Calculated properties

Within DFT-HSE06, rhombohedral KNbO3 [R3m] (-1.5% biaxial strain in the (11-20) plane) is found to have a calculated minimum direct band gap of 4.595 eV, a total energy per atom referenced to zero strain of 4.542 meV/atom and a mean in-plane normal stress in the tension-positive convention of -3.712 GPa.

Within DFT (LDA), orthorhombic NaAs3O4Br2 [Amm2] is found to have an E_f of -1.35 eV/atom.

When AgAlTe2 (I-42d) is measured, the volume is 29.31 Å³/atom (diffraction). Within DFT-r2SCAN, chalcopyrite AgAlTe2 is found to have an atomic volume of 30.6 Å³ per atom.

Within SCAN, tetragonal Li8In [I4/mmm] (remark: doubtful: it includes the strain energy of another functional's geometry) is found to have an E_f of -0.15 eV/atom.

Within PET-MAD-S 1.6 (machine-learned potential), Sr2Au6Pb [Fm-3m] is found to have a frequency of the lowest Γ-point optical mode (negative values denote imaginary frequencies) of 35.67 1/cm.

hexagonal Hf4GaGeB2 [P-6m2] was studied in OFR2, where its E_f equals -0.55 eV/atom.

trigonal Mo3S5Se [P3m1] was studied in HSE06+D3(BJ), where its calculated band-gap energy equals 1.10 eV.

cubic Y3SnN [Pm-3m] was studied in DFT-r2SCAN (remark: doubtful: two programs disagree under PBEsol), where its atomic volume equals 22.0 Å³ per atom.

tetragonal Ca2Ir4ZnPb3 [P-4m2] was studied in PET-OMAD-S (machine-learned potential) (remark: without LO-TO splitting), where its ω_max(Γ) equals 193 1/cm.

Within DFT (LDA), orthorhombic AgPSe [Pnma] (+1.6% (001) biaxial strain, out-of-plane dimension fixed) is found to have a mean density of states in a window of roughly ±0.4 eV centred on EF of 0.160 states/eV per atom.

Within MACE-MPA-0 (machine-learned potential), tetragonal Mn2NiGa3 [P4/mmm] is found to have an atomic volume of 13.4 Å³ per atom.

tetragonal TiCoC2 [P4/nmm] was studied in MACE-MPA-0 (machine-learned potential), where its atomic volume equals 9.3 Å³ per atom.

tetragonal AgAlSiTe4 [I-4] was studied in PET-OMAD-S (machine-learned potential), where its frequency of the lowest Γ-point optical mode (negative values denote imaginary frequencies) equals 45.21 1/cm.

Zr8V [I4/mmm] (+1.5% biaxial strain in the (001) plane) was studied in PBEsol+DMFT, where its max. long-lived d moment (PM state) equals 1.714 μ_B and its highest instantaneous on-site magnetic moment of the d electrons equals 2.464 μ_B.

orthorhombic CBr3F [Pnma] (at 6 gigapascals) was studied in r²SCAN+D3(BJ) (remark: doubtful), where its me* equals 2.89 m_e.

orthorhombic Zn6Hg2S6TeSe [Imm2] (under biaxial strain of +0.8% in the (001) plane) was studied in Stillinger-Weber (force field), where its total energy per atom referenced to zero strain equals 0.910 meV/atom and its mean in-plane normal stress in the tension-positive convention equals 0.793 GPa.

Within EAM (force field), Ni6PtPd [Fm-3m] is found to have an atomic volume of 11.7 Å³ per atom.

Pd2TeSe3 [Pc] was studied in DFT-HSE06 (remark: doubtful: it includes the strain energy of another functional's geometry), where its E_f equals -0.28 eV/atom.

Within rVV10, triclinic C10H12N2O8S2 [P-1] (remark: without LO-TO splitting) is found to have an ω_max(Γ) of 3174 1/cm.

Within BLYP, Pb5Ge4Si7 [Pm] (+1.8% shear strain between [010] and [001]) is found to have a mean density of states in a window of roughly ±0.4 eV centred on EF of 0.220 states/eV per atom.

orthorhombic ordered Ta0.5Nb0.5N [Imm2] (under biaxial strain of -1% in the (001) plane) was studied in WC, where its me* equals 0.43 m_e.

Within GAM, trigonal KIrS2 [P-3m1] is found to have a calculated band-gap energy of 1.37 eV.

Within AM05, monoclinic Ta2CoNiSi4 [Pm] is found to have a mean density of states in a window of roughly ±0.2 eV centred on EF of 0.412 states/eV per atom.

Within PET-MAD-S 1.6 (machine-learned potential), TiNbRh6Pb4 [Cmmm] (remark: doubtful: it relaxed to a cell whose proportions differ from the given one's by over 8%; without LO-TO splitting) is found to have an ω_max(Γ) of 291 1/cm.